Simulation summary

HSE06+D3 predicts that PtSeBr [C2/m] has a formation energy from the elements of -0.33 eV atom⁻¹.

r²SCAN gives Ba2LaO6Sb [Fm-3m, cubic] a V/N of 16.3 Å³ per atom.

r2SCAN+rVV10 predicts that Cl4FPa [Cc, monoclinic] has a formation energy from the elements of -2.53 eV atom⁻¹.

r2SCAN+rVV10 gives Cl4ORb2Se [Cmcm, orthorhombic] a ρ_calc of 3.04 g/cm³, a decomposition energy (negative if stable) of 20 meV per atom and a cohesive energy Ec of 3.04 eV atom⁻¹.

r2SCAN+U predicts that LiFeF4 [Cmc21] has a ρ_calc of 3.24 g/cm³.

r²SCAN predicts that layered antiperovskite Br3Li7O2 [I4/mmm, tetragonal] has a clamped-ion permittivity ε∞ computed with the r2SCAN functional of 3.28.

r²SCAN predicts that CuFeS4V [P-42c, tetragonal] has a maximal altermagnetic spin-splitting energy of 0.38 eV, a mean altermagnetic spin-splitting energy ⟨ΔE⟩ of 0.096 eV and an energy of the lowest non-altermagnetic order relative to the lowest altermagnetic order of 12.0 meV per magnetic atom.

vdW-DF3-opt2 predicts that GaNaS2 [C2/c, monoclinic] has a ρ_calc of 3.09 g/cm³.

r²SCAN gives KSe3Ta [R3m, rhombohedral] a ρ_calc of 5.57 g/cm³, a decomposition energy (negative if stable) of 159 meV per atom and a cohesive energy Ec of 4.23 eV atom⁻¹.

r2SCAN+U gives F19Li4Mo5 [C2/c, monoclinic] a net spin moment of 0.00 μB per atom.

r²SCAN predicts that CuFPbSe [P4/nmm, tetragonal] has a formation energy from the elements of -1.17 eV atom⁻¹.

r²SCAN gives CuNb4N5 [P-6m2] (remark: the magnetic order is undecided) a net spin moment of 0.10 μB per atom.

r²SCAN predicts that Rh2Te4Zn [C2/m, monoclinic] (spin-paired calculation) has a ρ_calc of 7.93 g/cm³, a cohesive energy Ec of 3.46 eV atom⁻¹ and a density of states at the Fermi energy of 0.28 per eV per atom.

r²SCAN predicts that F5LiPd2 [C2221, orthorhombic] has a ρ_calc of 5.32 g/cm³ and a cohesive energy Ec of 3.61 eV atom⁻¹.

HSE06 gives CdSb [Pbca] a bulk modulus calculated with the HSE06 hybrid functional of 45 GPa, a shear modulus (HSE06) of 23 GPa and a Young's modulus calculated with HSE06 of 58 GPa.

PBE gives CaInPt [Pnma, orthorhombic] a net spin moment of 0.00 μB per atom.

optB86b-vdW predicts that SiH2F2 [Amm2] has a ρ_calc of 1.19 g/cm³.

r²SCAN gives Co3SiY [P4mm, tetragonal] a formation energy from the elements of -0.32 eV atom⁻¹.

r²SCAN predicts that double perovskite O6RuSr2Yb has an energy released on CO2 uptake of 1.61 eV per molecule and a gravimetric CO2 uptake in the first step of 13.4 %.

PBE0 gives HBO2 [Cc] a V/N of 7.0 Å³ per atom. In the lab, HBO2 (P21/c) shows a volume of 8.87 Å³/atom (diffraction).

HSE06 predicts that Cs4F6Sn [Cm, monoclinic] has a computed band gap Eg of 4.57 eV.

r²SCAN gives WSi2N4 [P-6m2] a ρ_calc of 6.23 g/cm³ and a cohesive energy Ec of 6.31 eV atom⁻¹.

r²SCAN gives Cl4NaTl3 [Pm-3m, cubic] a clamped-ion permittivity ε∞ computed with the r2SCAN functional of 3.87.

PBE gives vacancy-ordered double perovskite Cs2PbCl6 [Fm-3m] a V/N of 35.5 Å³ per atom. In the lab, it shows a volume of 31.57 Å³/atom (diffraction).

r²SCAN predicts that BiLiSi2Sr5 [Imm2, orthorhombic] has a net spin moment of 0.00 μB per atom.

r²SCAN predicts that cubic BaO3Th has a ρ_calc of 7.24 g/cm³, a decomposition energy (negative if stable) of 109 meV per atom and a cohesive energy Ec of 6.81 eV atom⁻¹. Experiment gives it a density of 7.63 g/cm³ (cubic perovskite, theoretical density).

r²SCAN gives HSSi [R-3, rhombohedral] a V/N of 25.4 Å³ per atom.

r²SCAN gives BC2MgY [C2/m, monoclinic] (spin-paired calculation) a bulk modulus K of 106 GPa.

r²SCAN gives Cu2O4PdSr [P4/mmm, tetragonal] a V/N of 13.6 Å³ per atom.

r2SCAN+U predicts that α-Hg2MoO4 has a computed band gap Eg of 2.08 eV.

a test of r2SCAN+U's magnetic order (no splitting calculated) gives F2Mn [Aea2, orthorhombic] an average altermagnetic spin splitting (HSE06) of 0.000 eV.

HSE06 gives rhombohedral AgBiSe2 [R-3m] a formation energy from the elements of -0.31 eV atom⁻¹. Measurements on AgBiSe2 (P-3m1) find a formation enthalpy of -94.1 kJ/mol (298 K, EMF).